First-principles data

crystal  space group  case  experimental value  method  remark  result
Hf₃ZrO₈  Amm2  -  -  PBE0@PBE  -  calculated largest energy gap near the Fermi level 7.148 eV; calculated E_gap (HOMO-LUMO) 7.148 eV
2H-MoS₂  P6₃/mmc  under +1.5% of biaxial strain in the (0001) plane  unstrained MoS2 (P63/mmc): a = 3.16 Å  PBE+D3(BJ)  -  a 3.195 angstrom; c-axis lattice parameter 12.01 angstrom
Ba2AlSbO6  P4/mmm  neutral O vacancy (next to 2 Sb), 30-atom cell, from the pure elements  -  r2SCAN meta-GGA  -  energy of formation 3.97 eV
wurtzite ZnSe  P63mc  (10-10) surface, 6.9 Å film  ZnSe (F-43m): surface energy 0.6 J/m² ((110) face, fracture energy, fracture experiments)  PBE+U  doubtful: it includes the strain energy of another functional's geometry  surface formation energy 0.30 J m⁻²
In6P5As  Cm  -  -  DFT (PBEsol)  -  cell volume per atom 25.7 Å³ per atom
In₂BrI  Amm2  nanosheet, 1 layer  -  DFT-LDA  -  enthalpy of formation -0.72 eV/atom
VNbO₄  Imm2  fluorine replacing oxygen (next to 1 Nb and 2 V), 25% F  -  DFT (PBEsol)  -  a 3.902 angstrom; b lattice parameter 5.650 angstrom; c-axis lattice parameter 10.05 angstrom; avg. dopant–NN distance (3 neighbors) 2.074 angstrom; relative change in mean atomic volume 5.228 %
KSbSe₂(0 0 1) surface  P2/c  6.3 Å film  -  DFT-LDA  doubtful: it includes the strain energy of another functional's geometry  surface formation energy 0.20 J m⁻²
TiAl3-type Pd₃In  I4/mmm  -  -  DFT (PBEsol)  -  cell volume per atom 15.6 Å³ per atom
β-Sn₃N₄  -  -  Sn3N4 (γ, spinel, Fd-3m): shear modulus 64 GPa (nanoindentation)  PET-OMat-S (machine-learned potential)  -  G_Hill 29.66 GPa; Hill-averaged Young's modulus 81.61 GPa; C11 148.2 GPa; C12 99.39 GPa; C13 64.47 GPa; C33 240.3 GPa
NaAuF₄  I4/mcm  zinc replacing gold, 1 in 4  -  MACE-MPA-0 (machine-learned potential)  -  energy of substitution -2.31 eV
4H-Ge  P63/mmc  neutral Ge vacancy (site 1 of 2), 32-atom cell, from the pure elements  -  DFT (PBEsol)  doubtful: it includes the strain energy of another functional's geometry  energy of formation 2.40 eV
FeB-type YPt(0 1 0) surface  -  9.0 Å film  -  DFT (PBEsol)  -  ⟨dNN⟩ 2.822 angstrom; film thickness (nucleus to nucleus) 6.523 angstrom; closest atom–atom distance 2.813 angstrom
Al₅P₃As₂  R3m  -  -  DFT (PBE)  -  calculated direct gap Eg,dir 2.190 eV
Cu₂NF  P-4m2  -  -  DFT-LDA  -  density of states within about 0.4 eV of the Fermi energy 0.344 states/eV per atom
YScN₂  C2/m  -  -  DFT (PBEsol)  -  a 10.95 angstrom; b lattice parameter 3.303 angstrom; c-axis lattice parameter 5.739 angstrom
Y3InGa2N6  Cm  -  -  r2SCAN meta-GGA  -  average electron effective mass 0.19 m_e
ZrTi₂(11-20) surface  P-6m2  7.0 Å film  -  r2SCAN meta-GGA  -  E_vac − EF 4.25 eV
PdAuIn₄Sb₄(0 1 0) surface  C222  5.9 Å film  -  DFT (PBEsol)  -  E_vac − EF 4.14 eV
AlCu(10-10) surface  R-3m  4.8 Å film  -  DFT (PBEsol)  doubtful: it includes the strain energy of another functional's geometry  surface formation energy 1.40 J m⁻²
Cs₂O(11-20) surface  R-3m  8.5 Å film  Cs2O (R-3m): electron affinity 0.6 eV (approximate)  DFT (PBE)  -  EA 1.41 eV
InGaZnO₄(11-20) surface  R3m  8.4 Å film  bulk InGaZnO4 (R-3m): band gap 3.5 eV (single crystal)  HSE06+D3(BJ)-ATM  -  calculated direct gap Eg,dir 3.004 eV
CuAl₅(1 0 0) surface  Cmmm  7.9 Å film  -  EAM (force field)  -  surface formation energy 1.02 J m⁻²
SiGe3As4O2  P1  -  -  HSE06 hybrid DFT  -  calculated band gap 1.14 eV
wurtzite SiGe(10-10) surface  -  10.3 Å film, hydrogen-capped  -  WC  -  calculated direct gap Eg,dir 0.782 eV
anatase-type SnO2  I41/amd  (110) surface, 4.3 Å film  -  DFT (PBEsol)  -  ⟨dNN⟩ 1.981 angstrom; film thickness (nucleus to nucleus) 3.110 angstrom; closest atom–atom distance 1.960 angstrom
Sn₂GeSi₅  Cm  -  -  DFT (PBEsol)  -  a 7.032 angstrom; b lattice parameter 4.060 angstrom; c-axis lattice parameter 26.67 angstrom
AlBN₂(11-20) surface  P3m1  4.3 Å film  -  DFT (PBE)  doubtful: it includes the strain energy of another functional's geometry  surface formation energy 1.44 J m⁻²
Pd7PtGe4Si4  Pm  -  -  DFT (PBEsol)  -  enthalpy of formation -0.58 eV/atom
3R-MoTe₂  R3m  nanosheet, 2 layers  MoTe2 (1H hexagonal monolayer, P63/mmc): band gap 1.9 eV (monolayer, film, 9 K, scanning tunneling spectroscopy)  rVV10  -  calculated band gap 0.90 eV
GaSbSe2Te  R3m  sheet, 2 layers  -  MACE-MPA-0+D3(BJ) (machine-learned potential)  -  cleaving energy 0.46 J m⁻²
SnGe₃  P-3m1  indium replacing germanium (site 2 of 3), 1 in 24  -  DFT (PBEsol)  doubtful  net spin magnetic moment per cell 0.207 μ_B; maximum site-projected spin moment 0.012 μ_B